{"compound": "W2RuN", "space_group": "P-6m2", "method": "r2SCAN", "incompressibility [GPa]": 364}
{"compound": "Ag11BeMg4", "space_group": "I4/mmm", "method": "r2SCAN", "mean atomic volume [Å^3/atom]": 17}
{"compound": "cubic Laves phase Co2Sc", "system": "elements: metals", "method": "r2SCAN", "lowest antisite pair formation energy [eV]": 2.08}
{"compound": "CsMg4Ga5Te12", "space_group": "P1", "method": "derived from HSE06, and from the study of doping limits (r2SCAN, against HSE06's band edges)", "separation of the n-type and p-type Fermi-level pinning energies [eV]": 0.48}
{"compound": "SSr3Te2", "space_group": "P-3m1", "system": "start: r²SCAN", "method": "GW (G0W0 from r2SCAN)", "calculated band gap [eV]": 3.2}
{"compound": "CuHgLi3S8SiSnZn", "space_group": "P2", "method": "r2SCAN", "magnetization M [μB/atom]": 0.0}
{"compound": "KAlSiO4", "space_group": "I-4", "method": "r2SCAN", "mean atomic volume [Å^3/atom]": 15, "expt.": "KAlSiO4 (P63): volume = 14.35 Å³/atom (diffraction)"}
{"compound": "AlB2W2", "space_group": "Pmmn", "system": "neutral aluminum vacancy, Al-rich limit", "method": "r2SCAN", "E_f [eV]": 0.4}
{"compound": "CsN5Zr4", "space_group": "R-3m", "method": "PBEsol", "rigidity modulus [GPa]": 93, "Young's modulus (Y) [GPa]": 236}
{"compound": "AsInO3", "space_group": "Pnma", "method": "r2SCAN", "calculated minimum direct band gap [eV]": 2.73}
{"compound": "Mg31O64Pb2Zr15", "space_group": "Pm", "method": "r2SCAN", "mean atomic volume [Å^3/atom]": 13}
{"compound": "Th4Co2Si5", "space_group": "Cmmm", "method": "r2SCAN", "calculated band gap [eV]": 0.0}
{"compound": "Cs2Ge2SiO7", "space_group": "C2", "method": "HSE06", "calculated minimum direct band gap [eV]": 5.24}
{"compound": "GeSi4Ti11", "space_group": "I422", "method": "r2SCAN", "mass per unit volume [g/cc]": 4.70, "formation energy ΔEcp relative to the most competing phases [meV atom⁻¹]": 45, "cohesive energy of the solid [eV per atom]": 5.25, "total DOS at the Fermi energy [per eV per atom]": 0.53}
{"compound": "orthorhombic perovskite scandium orthoaluminate", "method": "PBE0", "ΔHf [eV per atom]": -3.4}
{"compound": "Ni2P4W", "space_group": "P-6m2", "system": "(10-13) face, treated as non-magnetic", "method": "r2SCAN", "surface energy σ [J m⁻²]": 1.2}